When Hg5In5As6Se4 [C2, No. 5] is calculated with GGA-PBE, the density is 6.47 g/cm³, the energy above competing phases is 55 meV/atom, the cohesive energy is 2.22 eV/atom and the states at Fermi level is 0.25 per eV per atom.
We ran r2SCAN meta-GGA on Mg3(BO3)2 [R-3c, No. 167] and found that its formation energy is -2.71 eV/atom.
When the neutral oxygen vacancy (VO) in SrBi2O6 [P-31m, No. 162] (O-rich chemical potentials) is calculated with r2SCAN meta-GGA, the formation energy is 1.90 eV.
We ran r²SCAN+rVV10 on BiCuTeSe [P6_3mc, No. 186] and found that its formation energy is -0.21 eV/atom.
When brucite (Mg(OH)2) is calculated with HSE06 hybrid DFT, the theoretical band gap is 6.45 eV.
We ran r2SCAN meta-GGA on a (101)-oriented surface of HfMoGe [Pnma, No. 62] and found that its surface energy is 2.24 J/m2.
We ran r2SCAN meta-GGA on A-type Tm2SiO5 and found that its density is 7.67 g/cm³ and its energy above competing phases is 16 meV/atom.
We ran r2SCAN meta-GGA on epsilon-FeSi and found that its volume is 11.0 Å³/atom.
When Cu(0.5% Zr) with Σ5(310) grain boundaries and 30 nm grain size is calculated with PBE activation and segregation energies in a Korhonen-type stress, solute and void model, the log10 of the lifetime in hours is 6.26.
When Ra5Sc4O11 [Cmce, No. 64] is calculated with r2SCAN meta-GGA, the magnetic moment is 0.00 μB/atom.
When Y3InN [Pm-3m, No. 221] is calculated with GGA-PBE, the volume is 22.4 Å³/atom.
Experimentally, ZrNCl (R-3m) has a band gap of 2.5 eV. When beta-ZrNCl is calculated with HSE06 hybrid DFT, the theoretical band gap is 2.75 eV.
When MgScRhO4 [Imma, No. 74] is calculated with r2SCAN meta-GGA, the theoretical least direct gap is 1.38 eV.
We ran GGA-PBEsol on ScRu4B4 [I4_1/acd, No. 142] (compare: mixture) and found that its volume in PBEsol is 11.02 Å³ per atom and its formation energy in PBEsol is -0.483 eV per atom.
When monoclinic Li2ZrO3 [C2/c, No. 15] is calculated with r²SCAN+U, scaled to measurement, the energy of Mn⁴⁺'s ²E line from r2SCAN+U is 1.83 eV.
When a (10-10)-oriented surface of MoH2 [P6_3mc, No. 186] is calculated with r²SCAN+rVV10, the surface energy is 1.89 J/m2.
When Ca26TeS27 [I4/mmm] is calculated with r2SCAN meta-GGA, the volume is 23.3 Å³/atom.
We ran r2SCAN meta-GGA on a (001)-oriented surface of Hf3P2 [Pnma, No. 62] and found that its surface energy is 1.83 J/m2.
When KLaBe4N4 [P4/mcc] is calculated with r2SCAN meta-GGA, the formation energy is -1.11 eV/atom.
When ScIr2 [P63/mmc] is calculated with r2SCAN meta-GGA, the density is 14.39 g/cm³, the energy above competing phases is -35 meV/atom, the cohesive energy is 6.94 eV/atom and the states at Fermi level is 0.34 per eV per atom.
When SrMgNi4 [F-43m, No. 216] is calculated with r2SCAN meta-GGA, the largest atomic moment is 0.42 μB, the magnetisation is 0.19 T, the size of the spin polarisation at Fermi level is 61 % and the lead of parallel spins over the best other order is 15 meV per magnetic atom.
We ran r2SCAN meta-GGA on a (20-21)-oriented surface of WC-type ZrS and found that its surface energy is 1.74 J/m2.
When a (10-11)-oriented surface of YPt2Pb [P6_3/mmc, No. 194] is calculated with r²SCAN+rVV10, the work function is 3.36 eV.
We ran PBEsol on HfO2: monoclinic HfO2 with 1 Al and 1 H added, and 1 Hf and 2 O removed, structure 83c0eb and found that its energy from the start is -2.89 eV.
We ran r²SCAN+rVV10 on AgIn2I3 [R-3, No. 148] and found that its density is 5.89 g/cm³, its energy above competing phases is 40 meV/atom and its cohesive energy is 2.57 eV/atom.
Measurements on Ni3ZnN (Pm-3m) find a band gap of 0 eV (perovskite, a metal, no gap). When antiperovskite Ni3ZnN is calculated with r2SCAN meta-GGA, the theoretical band gap is 0.00 eV.
We ran r²SCAN+rVV10 on RbGeBr3 [Pc, No. 7] and found that its magnetic moment is 0.00 μB/atom.
When Cu7Hg2Ga7Cl32 [P1, No. 1] is calculated with r2SCAN meta-GGA, the formation energy is -1.03 eV/atom.
We ran r²SCAN+rVV10 on BaSbSe2F [P-1] and found that its density is 5.35 g/cm³, its energy above competing phases is -14 meV/atom and its cohesive energy is 4.20 eV/atom.
When KMgCl3 [Pm-3m] is calculated with evGW0, the theoretical band gap is 8.41 eV.
When Si: silicon with 1 B and 1 Sn added, and 3 Si removed, in charge state −1, structure d5bc9a is calculated with PBEsol, the energy from the start is -0.14 eV.
We ran HSE06 hybrid DFT on LiBiO2 [Ibam, No. 72] and found that its theoretical band gap is 3.16 eV.